r²SCAN run on Rb3SO4F in P-43m, cubic (remark: doubtful) finished: harmonic mean of the directional hole effective masses = 3.964 mₑ
PET-MAD-S 1.6 (machine-learned potential) run on ZnTiF6 (zinc hexafluorotitanate) in Fm-3m, cubic finished: polycrystalline P-wave velocity = 6.499 km s⁻¹, S-wave velocity of the polycrystalline material = 3.321 km s⁻¹, Debye temperature from elastic constants = 453.5 K
PBEsol run on Ti2NbGeSi5 in C2 finished: Debye temperature from elastic constants = 686.5 K
HSE06 run on AuCu in Pm-3m, cubic finished: D(E) averaged from about 0.2 eV below to about 0.2 eV above E_F = 0.240 states/eV per atom, Fermi velocity averaged over the Fermi surface = 15.03 10⁵ m/s
r²SCAN run on GeO2 (germanium dioxide) in I4/m, tetragonal (remark: without LO-TO splitting) finished: top zone-centre optical mode = 836 cm⁻¹; vs observed: GeO2 (rutile-type, P42/mnm): highest zone-centre phonon 873 cm⁻¹ (300 K, micro-Raman spectroscopy)
DSH run on HgMg2ZnSeTe3 in Amm2, orthorhombic finished: calculated minimum vertical band gap = 1.672 eV
PBEsol run on Y2Se3 in P21/m (remark: doubtful) finished: electron effective mass = 0.48 mₑ
r²SCAN run on SrCaMg4Ga2Sn2 in Amm2 finished: D(E) averaged from about 0.2 eV below to about 0.2 eV above E_F = 0.259 states/eV per atom
PET-OMAD-S (machine-learned potential) run on SrAgBr6 in P-1, triclinic finished: average volume per atom = 34.2 A^3/atom
r2SCAN+rVV10 run on FeSi (iron monosilicide) in P6/mmm, hexagonal finished: ΔE_f = -0.15 eV per atom; vs observed: FeSi (P213): formation enthalpy -78.5 kJ/mol (298 K)
PBEsol run on B1 strontium oxide, +1.5% uniaxial strain along [001] finished: average volume per atom = 17.0 A^3/atom; vs observed: unstrained SrO (Fm-3m): volume 14.99 Å³/atom (diffraction)
LDA run on NiCu2Sn2 in P-6m2, hexagonal, +1.2% shear strain between [1-100] and [0001] finished: D(E) averaged from about 0.2 eV below to about 0.2 eV above E_F = 0.260 states/eV per atom, strain-induced change in total energy = 0.393 meV per atom, τ = 0.644 GPa